First-principles data

In2 S1 Se1, two-dimensional structure by PBE → electron effective mass 0.21 m_e
Ge1 S4 Sn1, two-dimensional structure by HSE06+D3(BJ) → calculated band gap 1.8 eV
Co2 Ni1 Ru1 Si8 [C2/m, monoclinic], -1% (100) biaxial strain by PBEsol → volume 13 Å³/atom
In4Se3S [P3m1], P3m1 order with 0% unlike pairs by LDA (remark: doubtful: it includes the strain energy of another functional's geometry) → formation energy -0.5 eV/atom
Hf3 N5 Ti2 [R$\bar{3}$m, rhombohedral], -0.75% (0001) biaxial strain by PBEsol → density of states within about 0.2 eV of the Fermi level 0.331 states/eV per atom, energy relative to the unstrained cell 2.048 meV/atom, mean in-plane stress, positive in tension -3.918 GPa
Ba2 F2 Fe1 Ga1 O4 [I4/mmm, tetragonal] by r2SCAN → magnetic moment 0.5 μB/atom
Al1 Ba1 H1 Si1 [P3m1, trigonal] by PBEsol → lattice constant a 4.299 Å, lattice constant c 5.072 Å, density 3.956 g/cm³, mean distance to the nearest neighbour 2.140 Å, shortest distance from H to its first shell of neighbours 1.747 Å, longest distance from H to its first shell of neighbours 1.747 Å [measured: a = 4.309 Å (powder)]
In1 Sn1 Sr1 [P6$_3$/mmc, hexagonal] by PBEsol → elastic constant C44 30.44 GPa, Poisson's ratio (Hill average) 0.245, longitudinal speed of sound in a polycrystal 3.407 km/s, transverse speed of sound in a polycrystal 1.980 km/s, elastic Debye temperature 209.6 K
Co1 Ge1 Pt3 Si3 [Pm, monoclinic] by PBE → shortest distance from Ge to its first shell of neighbours 2.374 Å, longest distance from Ge to its first shell of neighbours 2.772 Å
Al1 Ga1 P1 Sb1 [Pmm2, orthorhombic], [010]–[001] shear strain: +6.75% by GLLB-SC → calculated band gap 0.4 eV
Al1 Si3 Ti4 [Pm, monoclinic], -2.4% (010) biaxial strain by LDA → density of states within about 0.2 eV of the Fermi level 0.523 states/eV per atom
Al1 Ga5 N6 [P3m1, trigonal], +1.2% (0001) biaxial strain by GFN1-xTB (tight binding) → energy relative to the unstrained cell 2.415 meV/atom, mean in-plane stress, positive in tension 2.458 GPa
CsLiCuF4 [P4/mmm] by rVV10 → magnetic moment 0.1 μB/atom
GeSi3 [Pmn21] by PBEsol → lowest optical phonon at the zone centre (negative if imaginary) 95.96 cm⁻¹
Ga1 Mo6 Sb1 [Pm$\bar{3}$, cubic] by PET-OMAD-S (machine-learned potential) → formation energy -0.1 eV/atom
Ge1 Si11 [C2, monoclinic], [100]–[010] shear strain: +2.25% by PET-OMAD-S (machine-learned potential) → energy relative to the unstrained cell 2.034 meV/atom, shear stress 1.404 GPa
niobium(V) oxide [Pmmn, orthorhombic] by r2SCAN → calculated smallest direct gap 3.433 eV [measured: Nb2O5 (orthorhombic T-phase, Pbam): band gap = 3.42 eV (powder, UV-vis spectroscopy)]
α-bismuth monoiodide, initialized in form 2 of C2/m by AM05 (remark: doubtful: it includes the strain energy of another functional's geometry) → formation energy -0.4 eV/atom
barium aluminum niobate [P4/mmm, tetragonal] by PBEsol (remark: doubtful: it includes the strain energy of another functional's geometry) → formation energy -3.0 eV/atom
La4Zr3O12 [R-3], +1% biaxial strain in the (0001) plane by MACE-MPA-0 (machine-learned potential) → energy relative to the unstrained cell 2.701 meV/atom, mean in-plane stress, positive in tension 3.062 GPa
15R-SiC [R3m], -1.5% biaxial strain in the (0001) plane by PBEsol → lattice constant a 3.036 Å, lattice constant c 37.91 Å, density 3.301 g/cm³, mean distance to the nearest neighbour 1.866 Å, shortest distance from Si to its first shell of neighbours 1.865 Å, longest distance from Si to its first shell of neighbours 1.891 Å [measured: unstrained SiC (15R, R3m): a = 3.073 Å, density = 3.21 g/cm³]
Cd1 Ge1 Na2 [F$\bar{4}$3m, cubic] by LDA → Poisson's ratio (Hill average) 0.289, longitudinal speed of sound in a polycrystal 3.642 km/s, transverse speed of sound in a polycrystal 1.984 km/s, elastic Debye temperature 243.2 K
Re1 S2 Se2 Ti1, two-dimensional structure by LDA → density of states within about 0.2 eV of the Fermi level 0.341 states/eV per atom
Ga2 S1 Se1, two-dimensional structure, biaxial strain ε$_∥$ = +1.5% by PBE+D3(BJ) → energy relative to the unstrained cell 3.971 meV/atom, mean in-plane stress, positive in tension 1.390 N/m